Q: What does DFT (PBEsol) give for CuSiSO2 [Pmc21] (P = 4 GPa) (remark: doubtful)?
A: The magnetization M is 0.09 μB per atom.

Task: estimate the HSE12 result for Al4CuAg [R-3m] (in the unit cell of RuCuAl4).
Answer: mean density of states in a window of roughly ±0.2 eV centred on EF 0.226 states/eV per atom

Q: What does r2SCAN meta-GGA give for Ni6VTa [Cmmm] (+3% [100] uniaxial strain, lateral dimensions fixed)?
A: The ⟨dNN⟩ is 2.481 Å, the minimum first-shell coordination distance d_min of V is 2.514 Å and the longest V–X distance (X = first-shell neighbor) is 2.585 Å.

Measurements on BeO (P63mc) find an exciton binding energy of 175 meV (wurtzite) and a refractive index of 1.73.
Task: estimate the HSE06+BSE result for wurtzite beryllium oxide [P63mc].
Answer: Eb^exc of the direct-exciton ground state 0.778 eV, lowest optically allowed excitonic transition energy 8.796 eV and n at 589 nm including e–h interaction 1.715

Q: What does r2SCAN meta-GGA give for ZnCd2CaTe4 [R3m] (remark: without LO-TO splitting)?
A: The ω_max(Γ) is 223 cm^-1.

Task: estimate the r2SCAN+rVV10 result for Hf2ZrTa3Fe6 [Cmmm].
Answer: computed VBM–CBM gap 0.00 eV

Q: What does r2SCAN meta-GGA give for Ta2V [P-3m1] (in the unit cell of VMo2)?
A: The basal-plane resistivity scaling figure of merit (ρ0λ) is 5.115 10⁻¹⁶ Ω m² and the ρ × λ parallel to the c axis is 4.404 10⁻¹⁶ Ω m².

Task: estimate the r2SCAN meta-GGA result for AgCs5O2Te [P4/mmm].
Answer: mean high-frequency relative permittivity 3.453 and mean long-wavelength refractive index 1.858

Q: What does DFT (PBEsol) give for VCo [Pm-3m]?
A: The ΔHf is -0.05 eV per atom.

Task: estimate the r2SCAN meta-GGA result for ZrSrBa5O8 [Immm].
Answer: mean high-frequency relative permittivity 3.635 and mean long-wavelength refractive index 1.907

Q: What does PET-OMAD-S (machine-learned potential) give for ordered Ta0.25Nb0.75N [Cm]?
A: The ΔHf is -1.29 eV per atom.

Task: estimate the HISS result for Hf5Mo [Cmmm] (remark: without LO-TO splitting).
Answer: ω_max(Γ) 216 cm^-1

Task: estimate the PBEsol+SOC result for Cu4Ru [R-3m].
Answer: mean density of states in a window of roughly ±0.2 eV centred on EF 0.698 states/eV per atom

Task: estimate the optB88-vdW result for Ga3AgAs2S2 [P-4m2].
Answer: mean atomic volume 23.4 Å³/atom

Task: estimate the WC result for InAu5 [P-62m].
Answer: computed VBM–CBM gap 0.00 eV

Q: What does DFT (PBEsol) give for ordered Zn0.2Cd0.8S0.2Se0.8 [Imm2] (sheared by +4.5% between the [100] and [010] axes) (remark: without LO-TO splitting)?
A: The ω_max(Γ) is 267 cm^-1.

Q: What does r2SCAN meta-GGA give for Be4CdS2Se3 [R3m]?
A: The calculated density is 4.126 g/cc, the ⟨dNN⟩ is 2.191 Å, the unit-cell parameter a is 3.691 Å, the unit cell dimension c is 46.00 Å and the mean bond length between the Be site and its 4 nearest neighbours is 2.225 Å.

In experiments on Na2TeO4 (Pbcn), the volume is 13.22 Å³/atom (diffraction).
Q: What does SevenNet-l3i5 (machine-learned potential) give for sodium tellurate [I4/mmm]?
A: The mean atomic volume is 13.6 Å³/atom.

Task: estimate the r2SCAN meta-GGA result for CuLa2C [Immm] (in the unit cell of La2RuC).
Answer: computed VBM–CBM gap 0.00 eV

Q: What does PET-OMAD-S (machine-learned potential) give for PbAuLa [P63mc]?
A: The single-crystal elastic constant C44 is 37.88 GPa, the Hill-averaged Poisson ratio is 0.317, the longitudinal sound velocity vl (polycrystalline) is 2.899 km s⁻¹, the speed of sound (shear waves, polycrystal) is 1.501 km s⁻¹ and the θD from the mean sound velocity is 168.0 K.

When unstrained Au (Fm-3m) is measured, the volume is 16.96 Å³/atom (diffraction).
Q: What does HSE06 hybrid DFT give for gold ([001] axis strained uniaxially by -3%)?
A: The mean atomic volume is 17.5 Å³/atom.

As measured, unstrained Se (P3221) has a smallest direct gap of 1.95 eV (at an unstated temperature).
Task: estimate the DFT-LDA result for selenium [P3121] (sheared by +0.75% between the [11-20] and [0001] axes).
Answer: computed minimum vertical band gap 0.425 eV

Task: estimate the MACE-MPA-0 (machine-learned potential) result for thallium(I) orthovanadate [Imm2] ([100] axis strained uniaxially by +0.75%).
Answer: mean atomic volume 22.1 Å³/atom

Task: estimate the HSE06 hybrid DFT result for Pt2RhSc [P4/mmm] ([100] axis strained uniaxially by -2%).
Answer: lowest ω_opt(Γ) (< 0 if imaginary) 120.8 cm^-1

Task: estimate the DFT-LDA result for Sn2SrS3 [I4/mmm].
Answer: ΔHf -1.11 eV per atom

Task: estimate the SevenNet-0 (machine-learned potential) result for BiCs2OF5 [I4mm] (remark: without LO-TO splitting).
Answer: ω_max(Γ) 613 cm^-1

Task: estimate the PET-OMat-S+D3(BJ) (machine-learned potential) result for CrP2 [P-6m2].
Answer: single-crystal elastic constant C44 113.4 GPa, Hill-averaged Poisson ratio 0.265, longitudinal sound velocity vl (polycrystalline) 7.184 km s⁻¹, speed of sound (shear waves, polycrystal) 4.060 km s⁻¹ and θD from the mean sound velocity 561.3 K

Q: What does PET-OMAD-S (machine-learned potential) give for InMg2Y3 [P4/mmm]?
A: The bulk modulus B is 46 GPa.

Experiment gives SrO (Fm-3m) a static permittivity of 13.
Task: estimate the DFT (PBEsol) result for zincblende strontium oxide [F-43m].
Answer: static relative permittivity 7.0

Task: estimate the r2SCAN meta-GGA result for RuTiAl [I4mm].
Answer: calculated density 6.631 g/cc, ⟨dNN⟩ 2.611 Å, average distance between Al and its 14 nearest neighbours 2.862 Å and average distance between Ti and its 14 nearest neighbours 2.861 Å

Task: estimate the DFT (PBEsol) result for GeSi5C5Sn [P3m1] (P = 20 GPa).
Answer: mean atomic volume 11.3 Å³/atom

Task: estimate the HSE12 result for CoIrZrMg [F-43m] (under biaxial strain of +1.5% in the (110) plane) (remark: without LO-TO splitting).
Answer: ω_max(Γ) 321 cm^-1